Calculated properties

crystal	space group	case	measured	method	remark	result
Gd3Al	P4mm	-	-	hybrid DFT (HSE06)	not the ground state	theoretical band gap 0.0 eV
Sr2HgSn	P4/mmm	P4/mmm ordered phase, 67% dissimilar pairs	-	DFT (r2SCAN)	-	volume 33 Å³ per atom
FePt	R-3m	-	FePt (P4/mmm): saturation moment per atom 1.7 μB (magnetization)	DFT (LDA)	-	net magnetic moment 1.5 μB per atom
ordered W0.5Mo0.5Ge0.5Si1.5	P4mm	under biaxial strain of +0.75% in the (001) plane	-	DFT (LDA)	-	density of states within about 0.2 eV of the Fermi level 0.112 states/eV per atom
Pd3Cu3Ga2	Pmmm	-	-	BEEF-vdW	-	density of states within about 0.2 eV of the Fermi level 0.311 states/eV per atom
CdCl3	C2	-	-	DFT-PBEsol	-	theoretical band gap 2.7 eV
UPb	P4/mmm	-	UPb (I41/amd): volume 27.57 Å³/atom (diffraction)	DFT-PBEsol	-	volume 25 Å³ per atom
YSc2Ge4	Immm	-	-	DFT (r2SCAN)	-	volume 20 Å³ per atom